Computed values

Crystal  Symmetry  Theory  Result  experimental value
Li7Co  I4/mmm, No. 139  r²SCAN  frequency of the lowest Γ-point optical mode (negative values denote imaginary frequencies) 124.6 cm⁻¹  -
B2S3 (boron trisulfide)  Cmc2_1, No. 36  MACE-MPA-0 (machine-learned potential)  average volume per atom 14.7 Å^3/atom  B2S3 (P21/c): volume = 20.04 Å³/atom (diffraction)